Computed values

TiCa4N4 (space group #2) by r2SCAN meta-GGA => modulus of rigidity (G) 48 GPa, Young's modulus E 125 GPa
Os2Ni5(31-2) surface (space group #15), no spin by r2SCAN meta-GGA => γ_surf 2.6 J m-2
VNb2TaTe8(001) surface (space group #2) by r2SCAN meta-GGA => γ_surf 0.1 J m-2
Pb2TeSe (space group R-3m) by r2SCAN+rVV10 => theoretical band gap E_g 0.8 eV [experimental value: PbSe0.5Te0.5 (alloy, Fm-3m): band gap 0.3 eV (300 K, optical gap)]
SnCdRb2O4 (space group #82) by r2SCAN meta-GGA => formation energy from the elements -1.6 eV/atom
Ce2Pt8B (space group Amm2) by r2SCAN meta-GGA => crystal density 15.87 g/cm^3, ΔE vs. competing phases -9 meV per atom, cohesion energy 6.30 eV/atom, DOS at the Fermi level 0.73 per eV per atom
HgAg2SiSe3S(120) surface (space group #31) by r2SCAN meta-GGA (remark: perhaps lowered by a distortion) => γ_surf 0.2 J m-2
Hf2VIr3 (space group R-3m), (11-20) surface by r2SCAN meta-GGA => γ_surf 2.6 J m-2
LaSc2S4 (space group Cmcm) by r2SCAN meta-GGA => absolute reflectance anisotropy between polarizations at 555 nm 6 points
Bi3LuO6 (space group #148) by HSE06 hybrid DFT => theoretical band gap E_g 3.6 eV
Pd2LuSi (space group #62) by r2SCAN meta-GGA => volume per atom 17 Å^3/atom
chalcopyrite SnMgAs2 by Boltzmann equation in r2SCAN+rVV10 => ratio of coherence conductivity κ_c to total lattice thermal conductivity κ_L at 300 K (BTE with the r2SCAN functional) 0.94 %, r2SCAN Boltzmann-transport lattice thermal conductivity anisotropy (highest/lowest direction) at 300 K 1.04, minimum over directions of the lattice thermal conductivity κ_l at 300 K from r2SCAN Boltzmann transport 12.88 W m-1 K-1, mean relative phonon linewidth at 300 K (BTE, r2SCAN) 0.76 %, Tr(κ_L)/3 at 300 K from DFT (r2SCAN) and the Boltzmann transport equation 13.06 W m-1 K-1, average κ_lat (r2SCAN+vdW, 300 K, grain size 20 nm) 2.4 W m-1 K-1
Ca3AsP2 (space group #189) by BSE on r2SCAN => linear dichroism in P K-edge XAS 0.60 Mb, BSE core-exciton binding energy of the first P K-edge peak 0.6 eV
Sc6SbO12 (space group #148) by r2SCAN, with independent particles => imaginary refractive index k of the film at 365 nm 0.02, optical constant n of the film at a wavelength of 365 nm 2.06
CsCuAu2S2 (space group C2/m) by HSE06 hybrid DFT => volume per atom 31 Å^3/atom
ordered MgTe0.5Se0.5 (space group #160) by r2SCAN meta-GGA => total magnetic moment per atom 0.0 μ_B/atom
Sn3Au2Ba3(021) surface (space group #63) by r2SCAN meta-GGA => γ_surf 0.6 J m-2
AlZn2Cu3(010) surface (space group #65) by r2SCAN meta-GGA => workfunction 4.9 eV
TaScC (space group #166) by r2SCAN meta-GGA => total magnetic moment per atom 0.0 μ_B/atom
Hg2MgS3 (space group #44), temperature: 600, bands: hse06, carriers: electrons, doping: 19 by r2SCAN's bands fitted to HSE06's (with spin-orbit coupling) => E_g of the adopted band structure in HSE06 with spin-orbit interaction 1.53 eV
MnK2S2 (space group #72) by r2SCAN+rVV10 => phonon mean free path at which the normalized cumulative κ_L reaches 0.5 (BTE with r2SCAN, T = 300 K) 13.6 nm, four-phonon (4ph) share of scattering among the phonons responsible for heat transport at 300 K from the Peierls–Boltzmann equation in r2SCAN 11.4 %
Tb2SeS2 (space group #71) by r2SCAN meta-GGA => phononic thermal conductivity κ_ph parallel to the crystallographic a axis at 300 K from the BTE at the r2SCAN level 7.49 W m-1 K-1, κ_L along b at 300 K (r2SCAN, phonon BTE) 7.01 W m-1 K-1, lattice thermal conductivity along the c axis at 300 K (BTE, r2SCAN) 4.05 W m-1 K-1, phonon mean free path at which the normalized cumulative κ_L reaches 0.5 (BTE with r2SCAN, T = 300 K) 70.3 nm, average lattice thermal conductivity κ_L at 300 K without isotope scattering (Boltzmann transport equation, r2SCAN) 6.23 W m-1 K-1, four-phonon (4ph) share of scattering among the phonons responsible for heat transport at 300 K from the Peierls–Boltzmann equation in r2SCAN 11.9 %
ordered Mg0.5Zn0.5Te0.5S0.5(11-20) surface (space group #160) by r2SCAN+rVV10 => VBM depth below vacuum 5.6 eV
Mg5SrSi2 (space group #71) by r2SCAN meta-GGA => formation energy from the elements -0.2 eV/atom
CrB-type SrGe (space group Cmcm) by r2SCAN meta-GGA => ρ(300 K) for 8 nm × 8 nm wire (r2SCAN, SOC-corrected where applicable) 39.8 μΩ cm, electron Drude lifetime τ_D at T = 300 K from r2SCAN, with spin–orbit correction if any 19.7 fs, phonon contribution to the resistivity at 77 K from Ziman's formula with the r2SCAN functional and any spin-orbit coupling (SOC) correction 6.42 μΩ cm, ω_p (r2SCAN + SOC correction, if any) 2.61 eV, temperature coefficient of the phonon-limited resistivity at 300 K (r2SCAN, with any spin-orbit correction) 0.353 % per K, r2SCAN electrical resistivity anisotropy ratio (max/min, including any SOC correction) 4.67
Ga5CoNd (space group #123) by r2SCAN meta-GGA => modulus of rigidity (G) 60 GPa, Young's modulus E 148 GPa
Ru3Ge7 (space group Im-3m) by r2SCAN meta-GGA => volume per atom 16 Å^3/atom
Er6Ga2Al (space group Immm) by r2SCAN+rVV10, from the optical spectrum => conduction-electron plasma energy 1.43 eV
BaV13O18 (space group P-1) by r2SCAN+U with the gap of HSE06, with independent particles => imaginary refractive index k of the film at 193 nm 0.41, optical constant n of the film at a wavelength of 193 nm 2.31
BiTaO4 (space group Pnna) by HSE06+D3 => formation energy from the elements -2.3 eV/atom
Al4W2Ca(321) surface (space group #139) by r2SCAN meta-GGA => workfunction 3.8 eV
TiOF (space group #123) by DFT-LDA => volume per atom 10 Å^3/atom